monoclinic C3H5ClN2O in P21/c; LDA; electron effective mass m* 2.49 m₀
monoclinic Al6NiCoRh4 in C2/m; MACE-MPA-0 (machine-learned potential); B0 193 GPa
orthorhombic SnFI in Pnma; r2SCAN+rVV10 (remark: doubtful: it relaxed to a cell whose proportions differ from the given one's by over 8%); calculated min. direct gap 2.956 eV
rhombohedral cadmium zirconate in R-3c; MACE-MPA-0 (machine-learned potential); formation energy -2.54 eV per atom
CoRhAs2 in Pmc21; PBEsol; cell volume per atom 14.1 Å^3/atom
tetragonal yttrium dicarbide, shear strain of +1.8% between the [100] and [001] directions; r²SCAN; average DOS within approximately ±0.2 eV of the Fermi level 0.243 states/eV per atom; average electron speed at the Fermi level 9.615 10⁵ m/s; energy difference ΔE with respect to the unstrained lattice 0.175 meV per atom; shear stress component 0.222 GPa
cubic In3ZnCo8Mn4 in Pm-3m, (110) biaxial strain, ε∥ = +1%, ε⊥ = 0; HSE06; average DOS within approximately ±0.4 eV of the Fermi level 0.423 states/eV per atom; near-EF spin polarization -48.99 %; largest on-site spin moment 3.962 μ_B
rutile vanadium dioxide, +1.2% strain applied along the [110] axis; OFR2; calculated band gap Eg 0.00 eV [experimental value: unstrained VO2 (P21/c): band gap 0.7 eV (300 K)]
triclinic C4H5NO4S in P-1, +4.5% (001) biaxial strain; LDA; calculated band gap Eg 3.65 eV
tetragonal PICl6 in P-421m, P = 2 GPa; HSE06+D3; unit-cell parameter a 9.002 Å; lattice parameter c 5.490 Å; density ρ 2.766 g/cc; mean nearest-neighbour distance 2.154 Å; smallest first-neighbour distance of iodine 2.520 Å; longest center-to-vertex distance in the I coordination polyhedron 2.520 Å [experimental value: PICl6 (tetragonal, P-421m) at ambient pressure: a = 9.26, c = 5.68 Å (single crystal, X-ray diffraction), density 2.53 g/cm³ (single crystal, X-ray density from lattice constants, X-ray diffraction)]
trigonal Ga2Ag2ScSr in P-3m1, +0.75% strain applied along the [0001] axis; HSE06; average DOS within approximately ±0.2 eV of the Fermi level 0.366 states/eV per atom; energy difference ΔE with respect to the unstrained lattice 0.365 meV per atom; longitudinal stress in uniaxial tension (+) or compression (−) 0.688 GPa
monoclinic Ni5Ti in C2/m; HSE06 (remark: doubtful: it includes the strain energy of another functional's geometry); formation energy -0.16 eV per atom
cubic Pt7Ge in Fm-3m; r²SCAN; unit-cell parameter a 7.881 Å; density ρ 19.51 g/cc; mean nearest-neighbour distance 2.786 Å; smallest first-neighbour distance of germanium 2.786 Å; longest center-to-vertex distance in the Ge coordination polyhedron 2.786 Å
monoclinic Cu5Co in P2/m, fixed AlCu5 cell; r²SCAN; B0 132 GPa
triclinic AuAgSrSiTe3Se in P1; WC (remark: doubtful: it includes the strain energy of another functional's geometry); formation energy -0.42 eV per atom
BiMnO3 in R3; HSE06 (remark: not the ground state); net magnetic moment μ 0.20 μB per atom [experimental value: BiMnO3 (perovskite): saturation moment per atom 0.72 μB]
monoclinic magnesium orthostannate in C2/m; HSE06; calculated min. direct gap 4.566 eV; hole effective mass mh* harmonically averaged over directions 2.459 m₀; median of the optical transition energies 11.44 eV
triclinic C5H3ClN2O2 in P1; r2SCAN+D3(BJ) (remark: doubtful: two programs disagree under rVV10); unit-cell parameter a 3.710 Å [experimental value: a = 3.76, b = 5.864, c = 7.019 Å (single crystal, 100 K, single-crystal X-ray diffraction, on the paper's own axes)]
Cu6BiSn in P-6m2; PBEsol; calculated band gap Eg 0.00 eV
tetragonal Pd5Co3 in P4/mmm, +3% (001) biaxial strain; MEAM (force field); energy difference ΔE with respect to the unstrained lattice 22.64 meV per atom; average in-plane stress (σxx + σyy)/2 (tensile > 0) 7.708 GPa
orthorhombic In2Fe in Fddd; HSE06 (remark: not the ground state); net magnetic moment μ 0.94 μB per atom
MgPbSnTe3 in P3m1, -3% uniaxial strain along [0001]; r2SCANh; calculated band gap Eg 0.64 eV
tetragonal MgBeGe2P4 in I-4; PBEsol; formation energy -0.25 eV per atom
monoclinic Zn4Cd3SSe6 in Cm; MS0 (remark: doubtful: it includes the strain energy of another functional's geometry); formation energy -0.65 eV per atom
SrSc2S4 in I422; r²SCAN (remark: doubtful: the cell is unstable against strain in DFT); c11 53.22 GPa; c12 12.24 GPa; c13 13.82 GPa; c33 126.3 GPa; c44 -2.19 GPa
Hf4Te5S in C2/m; PET-MAD-S 1.6 (machine-learned potential); B0 52 GPa
X2-yttrium orthosilicate, +1.5% (010) biaxial strain; HSE06; calculated band gap Eg 6.43 eV [experimental value: unstrained Y2SiO5 (C2/c): optical gap 6.69 eV (8 K)]
tetragonal SnAg2BaSe4 in P-42c; BLYP (remark: doubtful: the cell's symmetry or starting geometry may have kept it from a lower structure); average DOS within approximately ±0.4 eV of the Fermi level 0.367 states/eV per atom
ZnHgSb in P63mc, on the lattice of ZnAuSb; PBEsol; mean nearest-neighbour distance 2.777 Å; mean distance d_avg of the 7 nearest atoms from the Hg site 2.787 Å
KCaSbBr2Cl4 in C2; PBEsol; electron effective mass m* 1.06 m₀
trigonal Cu2LaMgSb2 in P-3m1; MS0; cell volume per atom 21.0 Å^3/atom
Cd2GeSiN4 in I-42m; r²SCAN; cell volume per atom 12.4 Å^3/atom